Compound, Symmetry, System, Functional, Remark, Result, experimental value
rhombohedral Hf3Ge3N8, R3, "V_N[0] (next to 1 Ge and 2 Hf), 28-atom host supercell", HSE06@PBE, -, calculated maximum gap around the Fermi energy 1.477 eV; calculated gap between the highest occupied and lowest unoccupied levels 0.695 eV; cell spin magnetic moment 1 μB; highest spin moment of any atom 0.201 μB, -
2H-MoTe2, -, "V_Te[0], 24-atom host supercell", HSE06@PBE, -, calculated maximum gap around the Fermi energy 0.560 eV; calculated gap between the highest occupied and lowest unoccupied levels 0.560 eV, "undoped MoTe2 (2H hexagonal, P63/mmc): band gap 0.83 eV"
rhombohedral ordered Mg0.5Cd0.5Se, R3m, "V_Se[0] (next to 3 Cd and 1 Mg), 28-atom host supercell", HSE06@PBE, -, calculated maximum gap around the Fermi energy 2.347 eV; calculated gap between the highest occupied and lowest unoccupied levels 2.347 eV, -
PtS2, -, "S_Pt[0] in a sheet, 36-atom host supercell", LAK, -, calculated maximum gap around the Fermi energy 1.109 eV; calculated gap between the highest occupied and lowest unoccupied levels 1.109 eV, -
monoclinic ordered YTa0.5Nb0.5O4, P2, "V_O[0] (site 2 of 4), 24-atom host supercell", TPSS, -, calculated maximum gap around the Fermi energy 2.736 eV; calculated gap between the highest occupied and lowest unoccupied levels 0.856 eV, -
half-Heusler ZnLiP, -, -, hybrid DFT (HSE06), -, calculated maximum gap around the Fermi energy 1.888 eV; calculated gap between the highest occupied and lowest unoccupied levels 1.888 eV, band gap 2.04 eV (optical measurement at room temperature)
monoclinic ordered Ge0.5Si2.5N4, Pm, -, HSE06@PBE, -, calculated maximum gap around the Fermi energy 5.502 eV; calculated gap between the highest occupied and lowest unoccupied levels 5.502 eV, -
monoclinic ZnHg2Te3, C2, "In_Hg, 1-in-8 replacement", DFT (PBE), -, calculated maximum gap around the Fermi energy 0.228 eV; calculated gap between the highest occupied and lowest unoccupied levels 0.000 eV, -
ScGa3O6, R3, -, DFT (PBEsol), -, calculated maximum gap around the Fermi energy 2.912 eV; calculated gap between the highest occupied and lowest unoccupied levels 2.912 eV, -
tetragonal ordered Sn0.5Ge0.5O2, P-421m, "Ga_Sn, 1-in-4 replacement", LAK, -, calculated maximum gap around the Fermi energy 2.522 eV; calculated gap between the highest occupied and lowest unoccupied levels 0.000 eV, -
tetragonal ordered In0.25Ga0.5Al0.25P, P-4m2, "Ga_In[0], 32-atom host supercell", HSE06@PBE, -, calculated maximum gap around the Fermi energy 2.203 eV; calculated gap between the highest occupied and lowest unoccupied levels 2.203 eV, -
cubic ZnLiSb, -, "Sn_Sb, 1-in-8 replacement", HSE03, -, calculated maximum gap around the Fermi energy 0.991 eV; calculated gap between the highest occupied and lowest unoccupied levels 0.000 eV, -
SrTiO3, Cm, under +0.75% of biaxial strain in the (11-20) plane, HSE03, -, calculated maximum gap around the Fermi energy 3.322 eV; calculated gap between the highest occupied and lowest unoccupied levels 3.322 eV, "unstrained SrTiO3 (cubic perovskite, Pm-3m): band gap 3.25 eV"
rhombohedral BiSnSbTe4, R3m, "Pb_Bi, 1-in-4 replacement", r2SCAN+rVV10, -, calculated maximum gap around the Fermi energy 0.336 eV; calculated gap between the highest occupied and lowest unoccupied levels 0.000 eV, -
monoclinic NbTaO5, Pm, -, HSEsol, -, calculated maximum gap around the Fermi energy 3.049 eV; calculated gap between the highest occupied and lowest unoccupied levels 3.049 eV, -
Mo2SSe2Te, P3m1, under +1.6% of biaxial strain in the (0001) plane, r2SCAN+rVV10, -, calculated maximum gap around the Fermi energy 0.210 eV; calculated gap between the highest occupied and lowest unoccupied levels 0.210 eV, -
BiBr3, -, two-dimensional structure, DFT (LDA), -, calculated maximum gap around the Fermi energy 2.879 eV; calculated gap between the highest occupied and lowest unoccupied levels 2.879 eV, -
trigonal Zn2CdTe3, P3m1, "V_Te[0] (next to 4 Zn), 24-atom host supercell", DFT (PBEsol), -, calculated maximum gap around the Fermi energy 0.971 eV; calculated gap between the highest occupied and lowest unoccupied levels 0.971 eV, -
trigonal ordered W0.5Mo0.5S0.25Se1.75, P3m1, -, PBE+D3(BJ), -, calculated maximum gap around the Fermi energy 0.559 eV; calculated gap between the highest occupied and lowest unoccupied levels 0.559 eV, -
tetragonal TiBaO3, P4mm, -, hybrid DFT (HSE06), -, calculated maximum gap around the Fermi energy 3.320 eV; calculated gap between the highest occupied and lowest unoccupied levels 3.320 eV, band gap 3.4 eV
rhombohedral CdCaF4, R-3m, "Cd_i[0], 24-atom host supercell", PBE+D3(BJ), -, calculated maximum gap around the Fermi energy 2.913 eV; calculated gap between the highest occupied and lowest unoccupied levels 2.913 eV, -
trigonal ordered In0.5Ga0.5As, P3m1, -, hybrid DFT (HSE06), -, calculated maximum gap around the Fermi energy 0.300 eV; calculated gap between the highest occupied and lowest unoccupied levels 0.300 eV, "In0.5Ga0.5As (alloy, F-43m): band gap 0.72 eV (polycrystal, 300 K, direct, n = 5e16 to 2.5e18 cm-3, photoconductivity)"
tetragonal ordered ZrGe0.5Si0.5O4, I-4, "V_Zr[0] (site 1 of 2), 24-atom host supercell", WC, -, calculated maximum gap around the Fermi energy 3.236 eV; calculated gap between the highest occupied and lowest unoccupied levels 0.000 eV, -
hexagonal PdBaNaH3, P63/mmc, -, PBE0@PBE, -, calculated maximum gap around the Fermi energy 3.063 eV; calculated gap between the highest occupied and lowest unoccupied levels 3.063 eV, -
cubic Cu2O, Pn-3m, "V_Cu[0], 24-atom host supercell", DFT (PBE), -, calculated maximum gap around the Fermi energy 0.563 eV; calculated gap between the highest occupied and lowest unoccupied levels 0.000 eV, undoped Cu2O (Pn-3m): band gap 2.0 eV (bulk)
tetragonal Li3PS4, I-42m, "V_S[0], 32-atom host supercell", HSE06@PBE, -, calculated maximum gap around the Fermi energy 3.232 eV; calculated gap between the highest occupied and lowest unoccupied levels 3.232 eV, -
rhombohedral MgGaAlO4, R3m, "N_O (next to 1 Ga and 3 Mg), 25% N-doped", WC, -, calculated maximum gap around the Fermi energy 1.156 eV; calculated gap between the highest occupied and lowest unoccupied levels 0.000 eV, -
rhombohedral ordered Ge0.4Si0.6, R3m, "Li_i[0], 40-atom host supercell", DFT (PBEsol), -, calculated maximum gap around the Fermi energy 0.405 eV; calculated gap between the highest occupied and lowest unoccupied levels 0.000 eV, -
trigonal Al2InSb3, P3m1, "V_Al[0] (site 2 of 2), 24-atom host supercell", revPBE+D3(BJ), -, calculated maximum gap around the Fermi energy 0.432 eV; calculated gap between the highest occupied and lowest unoccupied levels 0.000 eV, -
monoclinic ordered Ge0.75Si0.25O2, P2/m, -, DFT (PBE), -, calculated maximum gap around the Fermi energy 1.873 eV; calculated gap between the highest occupied and lowest unoccupied levels 1.873 eV, -
delafossite CuScO2, R-3m, -, DFT (PBE), -, calculated maximum gap around the Fermi energy 2.295 eV; calculated gap between the highest occupied and lowest unoccupied levels 2.295 eV, "optical gap 3.88 eV (3-layer polytype, powder, UV-vis absorption spectra)"
tetragonal AlBP2, P-4m2, "V_B[0], 32-atom host supercell", DFT (PBEsol), "doubtful: the moment doesn't fit the electron count, so bands are partly filled on this k-mesh", calculated maximum gap around the Fermi energy 0.470 eV; calculated gap between the highest occupied and lowest unoccupied levels 0.000 eV, -